## K2CdCl2Br2 (space group I4/mmm), on the lattice of Rb2CdCl2Br2
PBE0 results
calculated band gap: 4.72 eV

## Sr3PbO4 (space group Pm-3m), on the lattice of Sr3CaO4
sX-LDA results
calculated band gap: 1.66 eV

## YZnSn2 (space group P4/nmm), -1% biaxial strain in the (001) plane
GGA-PBEsol results
calculated band gap: 0.00 eV

## ScRhZn2 (space group I4/mmm)
HSE results
calculated band gap: 0.00 eV

## InSbGeTe4 (space group R3m), -2% biaxial strain in the (0001) plane
rev-vdW-DF2 results
calculated band gap: 0.00 eV

## HfWTiN3 (space group P-3m1)
GGA-PBEsol results
calculated band gap: 0.00 eV

## GeBi2Te4 (space group R-3m), at 1.5 GPa
rev-vdW-DF2 results
calculated band gap: 0.43 eV
measured: GeBi2Te4 (R-3m) at ambient pressure: band gap = 0.2 eV (0 K)

## Sr3SSe2 (space group P-3m1)
GW (G0W0 from HSE06) results
calculated band gap: 4.07 eV

## ZrW2S5Se (space group Cm), at 3 GPa
GFN1-xTB (tight binding) results
remark: doubtful: it relaxed to a cell whose proportions differ from the given one's by over 8%
calculated band gap: 0.00 eV

## AgKH2 (space group R3m)
r²SCAN results
calculated band gap: 1.09 eV

## Mn7Al2 (space group P-3m1)
HSE results
calculated band gap: 0.00 eV

## Pb2SeTe (space group P3m1), at 0.5 GPa
r²SCAN results
calculated band gap: 1.16 eV
measured: PbSe0.5Te0.5 (alloy, Fm-3m) at ambient pressure: band gap = 0.3 eV (300 K, optical gap)

## Zn4Se3Te (space group R3m)
r²SCAN+SOC results
calculated band gap: 0.75 eV

## GeCu2O4 (space group Fddd), +2% biaxial strain in the (110) plane
HISS results
calculated band gap: 4.35 eV

## ZrNi2In (space group P6_3/mmc)
DFT-LDA results
calculated band gap: 0.00 eV

## ZnSnBi2 (space group R3m)
r²SCAN+SOC results
calculated band gap: 0.00 eV